## ScGaN2 (R-3m)
r2SCAN+rVV10 results
computed Eg: 1.9 eV

## NbSbO₅ (#9)
TPSS results
computed Eg: 2.3 eV

## GeSiO4 (P2), on the lattice of SnSiO4
mBJ results
computed Eg: 6.1 eV

## HgAsNI₂ (#38)
HSE06@PBE results
computed Eg: 1.9 eV

## AlB₃N₄ (#25), at a pressure of 1.5 GPa
HSE06 results
computed Eg: 4.1 eV

## Cs2IBr (Fm-3m)
WC results
computed Eg: 4.2 eV

## Ba₂LaTaO₆ (#12)
HSE06@PBE results
computed Eg: 5.4 eV

## ordered Hf₀.₅Zr₀.₅O₂ (#115), +1.2% shear, axes [001] and [110]
GW (G0W0@PBE) results
computed Eg: 5.9 eV

## AuVOSe (#25), with the lattice vectors of AgVOSe
PBEsol results
computed Eg: 0.0 eV

## GeBi₂Sb₂Te₇ (#164)
HSE06@PBE results
remark: doubtful: the step to a band edge, which was taken from another method's bands, may not hold here
computed Eg: 0.4 eV

## PtPd2NiGe4 (Pm), -4.5% biaxial strain in the (001) plane
r2SCAN results
computed Eg: 0.0 eV

## SnGeO4 (P-421m)
HSE06 results
computed Eg: 2.8 eV

## Mo₃Si₅C₈ (#156), ε_biax = +1% in the (101̄0) plane
PW91 results
computed Eg: 0.0 eV

## Cs₄CaPb₃Br₁₂ (#229)
HSE06@PBE results
computed Eg: 3.0 eV

## Al₃B₅N₈ (#5)
HSE06@PBE results
computed Eg: 4.3 eV

## HfZr₃C₂N₂ (#8), ε_biax = +0.75% in the (100) plane
PBE results
computed Eg: 0.0 eV

## CoCu (#187), +2.25% biaxial strain parallel to (101̄0), zero out-of-plane strain
LDA results
computed Eg: 0.0 eV

## alpha-lithium nitride
PBE0 results
computed Eg: 2.7 eV
experiment: band gap = 2.2 eV (300 K)

## NbTi₃O₈ (#71), -1.5% biaxial strain parallel to (001), zero out-of-plane strain
PBE results
computed Eg: 0.0 eV

## AlIn₃PAs₃ (#6)
HSE06+D3(BJ) results
computed Eg: 1.0 eV

## AuAlAsI (#160)
HSE06 results
computed Eg: 1.7 eV

## Ti2Si3C5 (R3m), +1.2% biaxial strain in the (0001) plane
r2SCAN results
computed Eg: 1.3 eV

## KLaTe₂ (#166), +3% uniaxial deformation along [11̄00], cell otherwise fixed
PBE results
computed Eg: 1.7 eV

## GeC₂O₆ (#5)
vdW-DF-cx results
computed Eg: 3.9 eV

## lead(II) bromide (#136)
PBE0@PBE results
computed Eg: 3.9 eV
experiment: PbBr2 (Pnma): band gap = 4.1 eV (8 K, two-photon excitation spectroscopy)

## Ge₂TiZrO₆ (#123)
HSE06 results
computed Eg: 2.7 eV

## TaVO5 (Pnma), -3.6% biaxial strain in the (001) plane
BLYP results
computed Eg: 2.1 eV

## tetragonal tungsten(VI) oxide (#130)
r2SCAN results
computed Eg: 1.5 eV
experiment: WO3 (monoclinic): band gap = 2.6 eV (approximate value)

## InAlO₃ (#8)
PBE0@PBE results
computed Eg: 4.3 eV

## Bi₂ScSbTe₆, two-dimensional crystal
HSE03 results
computed Eg: 1.2 eV

## CuCo₂O₃ (#139)
PBE results
remark: not the ground state
computed Eg: 0.0 eV

## SrPbTi₂O₆ (#25)
PBEsol results
computed Eg: 2.0 eV
experiment: Pb0.5Sr0.5TiO3 (alloy): optical gap = 3.55 eV (film)